Computed values

(1 0 0) AsTeSe4 surface (space group #12) by r²SCAN+D4 -> work function 5.54 eV
CuSr2Ge2O7 (space group #113) by r2SCAN meta-GGA -> volume 14.9 Å³ per atom
CaAu5 (space group F-43m) by r2SCAN meta-GGA -> density 14.38 g/cm³, energy above competing phases 1 meV/atom, cohesive energy 3.64 eV/atom, states at Fermi level 0.25 per eV per atom
Ag2BaSiSe4 (space group #121) by HSE06 hybrid DFT -> net magnetic moment 0.00 μB per atom
Hf2ZrNi4Si4 (space group Immm), interstitial S by r2SCAN meta-GGA -> binding energy of one added S atom -2.41 eV, volume that one added S atom takes up 18.4 Å³, change of the cell's net moment with one S atom added 0.00 μB
cubic AlAs by DD-r²SCANH with spin-orbit coupling -> excess of the least direct gap over the band gap by DD-r2SCANH 0.87 eV
NaAuGa3 (space group I4mm) by r²SCAN+rVV10 -> volume 19.4 Å³ per atom
TcY8Si7O28 (space group #1) by PBE0 -> formation energy -3.24 eV per atom
V3SiC2 (space group #194), Cu_i center by r2SCAN meta-GGA -> binding energy of one added Cu atom -1.68 eV, volume that one added Cu atom takes up 11.6 Å³, change of the cell's net moment with one Cu atom added 0.00 μB
Bi2FeTb6 (space group #189) by r2SCAN meta-GGA -> shear modulus 30 GPa, Young's modulus 77 GPa
MnSb2O6 (space group #150) by HSE06 hybrid DFT -> calculated least direct gap 2.28 eV, density 6.16 g/cm³, energy above competing phases -32 meV/atom [measured: MnSb2O6 (P321): band gap = 1.78 eV (nanostructure, photoacoustic spectroscopy)]
trirutile Ta2CoO6 by HSE06 hybrid DFT -> net magnetic moment 0.00 μB per atom
La2Si3O9 (space group #176), start: r²SCAN by G0W0 from r²SCAN -> least direct gap by G0W0 from r2SCAN 8.02 eV, excess of the least direct gap over the band gap by G0W0 from r2SCAN 0.24 eV
chalcopyrite InLiTe2 by the study of doping limits (r²SCAN, against HSE06's band edges) -> n-type doping limit below the conduction-band bottom 0.32 eV, p-type doping limit above the valence-band top 0.39 eV, higher doping limit 0.39 eV
Ti8Gd7O26 (space group #1) by r²SCAN+U -> formation energy -3.52 eV per atom
beta-SrNH by r²SCAN+rVV10 -> bulk modulus 61 GPa
ZrCuCsSe3 (space group #63) by r2SCAN meta-GGA -> density 5.36 g/cm³, energy above competing phases -76 meV/atom, cohesive energy 4.32 eV/atom
SnMgAg2S4 (space group #111) by r2SCAN meta-GGA -> net magnetic moment 0.00 μB per atom
delafossite InCuO2 (space group #166), gap: HSE06, wavelength: 589, thickness: 500 by r²SCAN with independent particles and HSE06's gap, at long wavelengths -> long-wave refractive index by independent particles 2.07, long-wave birefringence by independent particles 0.157
LiInC2O6 (space group #148) by r2SCAN meta-GGA -> shear modulus 44 GPa, Young's modulus 111 GPa
In2Te (space group #164), O_i center by r²SCAN+rVV10 -> binding energy of one added O atom 2.15 eV, volume that one added O atom takes up 9.7 Å³, change of the cell's net moment with one O atom added 0.00 μB
YCs3Te3 (space group #12) by r2SCAN meta-GGA -> density 3.81 g/cm³, energy above competing phases 30 meV/atom, cohesive energy 3.31 eV/atom
Ag3Sn2Te4 (space group C2/c) by r²SCAN+rVV10 -> density 7.12 g/cm³, energy above competing phases 62 meV/atom, cohesive energy 3.06 eV/atom, states at Fermi level 0.30 per eV per atom
HfSe5 (space group #63), Va_Hf^0 center, Hf-rich regime by r²SCAN+rVV10 -> formation energy 6.76 eV
AlTlTe2 (space group #140) by r²SCAN+rVV10 -> density 6.52 g/cm³, energy above competing phases -93 meV/atom, cohesive energy 3.33 eV/atom
(0001) Ru2B3 surface (space group #194) by the study of adsorption in HSE06+D4 (starting from r²SCAN's structures) -> adsorption energy of H by HSE06+D4 -1.327 eV, adsorption energy of CO by HSE06+D4 -2.56 eV, adsorption energy of H less that of CO by HSE06+D4 1.23 eV
Zr8C3N2 (space group C2/m) by r2SCAN meta-GGA -> surface energy of the lowest termination of the easiest face 1.76 J/m²
AlInN2 (space group #33), C_i center by the study of a defect (r²SCAN, against HSE06's band edges) -> defect's formation energy in mid-gap, under the growth that favours it 3.82 eV, interstitial's formation energy in mid-gap, from its element 3.82 eV
ZnSr2TeO6 (space group #14) by HSE06 hybrid DFT -> calculated least direct gap 3.50 eV [measured: ZnSr2TeO6 (C2/m): band gap = 4.14 eV (powder, 298 K, diffuse reflectance)]
Pd4Ca3Si4N3 (space group #139) by r2SCAN meta-GGA -> energy of the cheapest swap of two unlike atoms 3.12 eV
Gd2Te3 (space group #115) by r2SCAN meta-GGA -> net magnetic moment 0.00 μB per atom
Mg2Nb2O7 (space group P21/c) by r2SCAN meta-GGA -> volume 12.7 Å³ per atom